DFT results

Task: estimate the B3PW91 result for Sr2BiSbO6 [R-3] (on the lattice of Ca2BiSbO6).
Answer: strong-absorption edge at α = 10 × 10⁴ cm⁻¹ 4.640 eV, power reflection coefficient at 589 nm 12.24 %, refractive index at 589 nm 2.076, k at 589 nm 0.000, refractive index at 193 nm 2.545 and k at 193 nm 0.809

Task: estimate the hybrid DFT (HSE06) result for SnAlF5 [Immm].
Answer: strong-absorption edge at α = 10 × 10⁴ cm⁻¹ 5.307 eV, power reflection coefficient at 589 nm 5.185 %, refractive index at 589 nm 1.590, k at 589 nm 0.000, refractive index at 193 nm 1.766 and k at 193 nm 0.602

Task: estimate the DFT (r2SCAN) result for KNaLiCu3P2 [R3m].
Answer: strong-absorption edge at α = 10 × 10⁴ cm⁻¹ 1.360 eV, refractive index at 589 nm 2.793, refractive index at 193 nm 1.509 and k at 193 nm 1.518

Task: estimate the GW (G₀W₀@PBEsol) result for octahydridosilsesquioxane (Si2O3H2).
Answer: strong-absorption edge at α = 10 × 10⁴ cm⁻¹ 9.953 eV, power reflection coefficient at 589 nm 4.034 %, refractive index at 589 nm 1.503, k at 589 nm 0.000, refractive index at 193 nm 1.602 and k at 193 nm 0.000

Task: estimate the hybrid DFT (HSE06) result for HgCd7S6Se2 [P3m1].
Answer: strong-absorption edge at α = 10 × 10⁴ cm⁻¹ 3.092 eV, power reflection coefficient at 589 nm 18.97 %, refractive index at 589 nm 2.517, k at 589 nm 0.236, refractive index at 193 nm 2.601 and k at 193 nm 1.415

Task: estimate the DFT (PBEsol) result for MgLiCuSnSTe3 [P1].
Answer: strong-absorption edge at α = 10 × 10⁴ cm⁻¹ 1.288 eV, power reflection coefficient at 589 nm 25.80 %, refractive index at 589 nm 2.834, k at 589 nm 0.759, refractive index at 193 nm 1.537 and k at 193 nm 2.080

Q: What does r2SCAN0 give for Na2BeGeSb2 [P3m1]?
A: The strong-absorption edge at α = 10 × 10⁴ cm⁻¹ is 2.432 eV, the power reflection coefficient at 589 nm is 31.90 %, the refractive index at 589 nm is 3.595, the k at 589 nm is 0.009, the refractive index at 193 nm is 1.559 and the k at 193 nm is 2.674.

Task: estimate the r2SCAN+D3(BJ) result for alpha-carbon monoxide (uniaxial strain ε = -3.6% along [001]).
Answer: strong-absorption edge at α = 10 × 10⁴ cm⁻¹ 6.393 eV, power reflection coefficient at 589 nm 3.131 %, refractive index at 589 nm 1.430, k at 589 nm 0.000, refractive index at 193 nm 1.900 and k at 193 nm 0.173
Measurements on CO (P213) find a refractive index of 1.3 (film, at 632.8 nm, 20 K, laser interferometry).

Task: estimate the PBEsol0 result for NaBaAgHfS4 [P-42c].
Answer: strong-absorption edge at α = 10 × 10⁴ cm⁻¹ 4.099 eV, power reflection coefficient at 589 nm 14.59 %, refractive index at 589 nm 2.236, k at 589 nm 0.000, refractive index at 193 nm 2.419 and k at 193 nm 1.452

Q: What does evGW0@PBEsol give for LaSeH [P-6m2] (remark: doubtful: the result may have an error that comes from the set-up or the analysis)?
A: The strong-absorption edge at α = 10 × 10⁴ cm⁻¹ is 4.508 eV, the power reflection coefficient at 589 nm is 19.43 %, the refractive index at 589 nm is 2.577, the k at 589 nm is 0.000, the refractive index at 193 nm is 2.580 and the k at 193 nm is 1.640.

Task: estimate the MN15-L result for MgCd3SeTe3 [P3m1] (-3.6% (0001) biaxial strain).
Answer: strong-absorption edge at α = 10 × 10⁴ cm⁻¹ 2.870 eV, power reflection coefficient at 589 nm 23.75 %, refractive index at 589 nm 2.894, k at 589 nm 0.130, refractive index at 193 nm 1.673 and k at 193 nm 2.229

Q: What does DFT (r2SCAN) give for ZnIn2SnO6 [R3]?
A: The strong-absorption edge at α = 10 × 10⁴ cm⁻¹ is 3.553 eV, the power reflection coefficient at 589 nm is 13.63 %, the refractive index at 589 nm is 2.170, the k at 589 nm is 0.016, the refractive index at 193 nm is 2.210 and the k at 193 nm is 0.769.

Q: What does DD-r2SCANH give for Cs2NaRhF6 [Fm-3m]?
A: The strong-absorption edge at α = 10 × 10⁴ cm⁻¹ is 10.50 eV, the power reflection coefficient at 589 nm is 3.792 %, the refractive index at 589 nm is 1.484, the k at 589 nm is 0.000, the refractive index at 193 nm is 1.552 and the k at 193 nm is 0.000.

Q: What does DFT (r2SCAN) give for NaNbWO6 [P-421m]?
A: The strong-absorption edge at α = 10 × 10⁴ cm⁻¹ is 3.538 eV, the power reflection coefficient at 589 nm is 17.42 %, the refractive index at 589 nm is 2.433, the k at 589 nm is 0.000, the refractive index at 193 nm is 1.322 and the k at 193 nm is 0.955.

Task: estimate the DFT (PBEsol) result for MgHf2O5 [Cmcm].
Answer: strong-absorption edge at α = 10 × 10⁴ cm⁻¹ 5.475 eV, power reflection coefficient at 589 nm 11.67 %, refractive index at 589 nm 2.038, k at 589 nm 0.000, refractive index at 193 nm 2.722 and k at 193 nm 0.992

Q: What does GW (G₀W₀@r2SCAN) give for YMoN3 [Ama2]?
A: The strong-absorption edge at α = 10 × 10⁴ cm⁻¹ is 2.930 eV, the power reflection coefficient at 589 nm is 24.54 %, the refractive index at 589 nm is 2.964, the k at 589 nm is 0.000, the refractive index at 193 nm is 2.446 and the k at 193 nm is 1.731.